At the PBEsol level, a neutral Mg-on-Sn antisite defect in tetragonal MgZr$_{2}$Sn (space group I4/mmm, No. 139) (36-atom cell, chemical potentials of the pure elements) shows an E$_{form}$ of 2.01 eV.
At the r2SCAN+rVV10 level, As substituting for S (2-fold site) in stibnite (antimony(III) sulfide) (1/24 substitution) shows a net μ$_{spin}$ per cell of 1 μ_B and a largest atomic spin magnetic moment of 0.460 μ_B.
At the PBEsol level, a neutral Cu-site vacancy in cubic Co$_{7}$Cu (space group Fm$\bar{3}$m, No. 225) (32-site supercell, μ_Cu at the Cu-rich limit) shows an E$_{form}$ of 1.67 eV.
At the SOGGA level, orthorhombic Sr$_{2}$Au$_{4}$Ge$_{3}$Sb (space group C222, No. 21) shows an average DOS within approximately ±0.4 eV of the Fermi level of 0.381 states/eV per atom.
At the PBEsol level, tetragonal Sr$_{2}$BiF$_{2}$ (space group I4/mmm, No. 139) shows a mean atomic volume of 23.2 Å³ per atom.
At the vdW-DF-C09 level, a neutral O-site vacancy (5-fold site) in cubic Mg$_{6}$GaO$_{8}$ (space group Fm$\bar{3}$m, No. 225) (30-atom cell, chemical potentials of the pure elements) (remark: doubtful: it includes the strain energy of another functional's geometry) shows an E$_{form}$ of 1.56 eV.
At the LDA level, F substituting for O (4-fold site) in rhombohedral IrNi$_{2}$AgO$_{6}$ (space group R3, No. 146) (1/24 substitution) (remark: doubtful: it includes the strain energy of another functional's geometry) shows a substitution energy E$_{sub}$ of -0.49 eV.
Experimentally, CoPd3 (alloy, Fm-3m) has a saturation moment per atom of 0.85 μB (magnetic induction). At the HSE06 level, CoPd3 (space group P4/mmm) shows a magnetization M of 0.74 μB per atom.